[PET-OMat-S (machine-learned potential)] HfTi₄C₂N₃ [Imm2]: Hill-averaged shear modulus G_H = 174.0 GPa, polycrystalline Young's modulus (Hill) = 425.2 GPa
[HSE06@PBE] Ga₆TeS₂Se₃ [P321], biaxially strained by -3.6% in the (0001) plane: calculated smallest valence-to-conduction band gap at the same k-point = 2.291 eV
[PET-OMAD-S (machine-learned potential)] GaY₂N₃ [P3m1]: E_f = -1.11 eV/atom
[PBEsol] Pt₆CoNiSi₈ [Cm], +3% biaxial strain parallel to (001), zero out-of-plane strain: electronic density of states near the Fermi level (within about 0.4 eV) = 0.294 states/eV per atom, mean biaxial stress (tension positive) = 11.20 GPa
[PBEsol] TiMoSi4 [Amm2], +1.6% uniaxial strain along [100], other dimensions held: calculated energy gap = 0.00 eV
[PBEsol] TiSiC₂ [P3m1], P3m1 configuration, 12% heteroatomic pairs: energy difference ΔE with respect to the P63mc ordered configuration = -56.13 meV atom⁻¹
[PBEsol] wurtzite gallium antimonide: volume = 28.5 Å³/atom
[MS2] TiAg [Pm3̄m]: volume = 17.3 Å³/atom [expt.: TiAg (P4/mmm): volume 17.17 Å³/atom (diffraction)]
[r2SCAN] Ta₂As₃P [Cm], -2% [001] uniaxial strain: calculated energy gap = 0.00 eV
[PBEsol] SiGe [P6₃mc], biaxially strained by -4.5% in the (0001) plane: strain along the (0001) plane normal = 2.025 %
[SevenNet-0 (machine-learned potential)] InAlP₂ [P4̄m2]: volume = 23.5 Å³/atom
[PBEsol] Ta₅C₆ [P6₃/mcm]: E_f = -0.20 eV/atom
[MACE-MPA-0 (machine-learned potential)] Sr₂ScNbO₆ [Amm2]: Hill-averaged shear modulus G_H = 58.86 GPa, polycrystalline Young's modulus (Hill) = 152.3 GPa, polycrystalline Poisson's ratio ν (Hill average) = 0.294, polycrystalline longitudinal sound velocity = 6.433 km/s, polycrystalline shear wave velocity = 3.477 km/s, Θ_D (elastic) = 479.9 K
[PET-OMat-S (machine-learned potential)] rock-salt sodium chloride, -3% [111] uniaxial strain: volume = 22.8 Å³/atom [expt.: unstrained NaCl (Fm-3m): volume 22.42 Å³/atom (295 K, diffraction)]
[PET-OMAD-S (machine-learned potential)] Cu2ZnTiS4 [I-42m] (remark: without LO-TO splitting): ω_max(Γ) = 408 cm-1
[PBEsol] Cs₄TiSe₄ [P4̄3m]: volume = 39.4 Å³/atom